Simulation summary

Within rVV10, orthorhombic palladium diselenide in Pbca, No. 61 is found to have a lattice constant a of 6.301 Å, a lattice constant b of 6.357 Å and a lattice constant c of 6.350 Å. Measurements on PdSe2 (Pbca) find a = 5.741, b = 5.866, c = 7.691 Å (powder, on the paper's own axes).
Within PBE+D3(BJ), Nb_Sn in TiSnS₂Se₂ in P2/m, No. 10 (1 of 4 replaced) is found to have a lattice constant a of 5.735 Å, a lattice constant b of 3.613 Å, a lattice constant c of 6.226 Å, a mean distance from the doped site to its 6 nearest neighbours of 2.504 Å and a change in volume per atom of -2.089 %.
Within DFT-PBEsol, BaCuInH₆ in F4̄3m, No. 216 is found to have a lattice constant a of 7.677 Å, a density of 4.723 g/cm³, a mean distance to the nearest neighbour of 1.907 Å and a shortest distance between two atoms of 1.767 Å.
TiCrC₂ in R3̄m, No. 166 was studied in DFT-PBE (remark: doubtful), where its lattice constant a equals 2.960 Å, its lattice constant c equals 14.57 Å, its density equals 5.583 g/cm³, its mean distance to the nearest neighbour equals 2.079 Å and its shortest distance between two atoms equals 2.060 Å.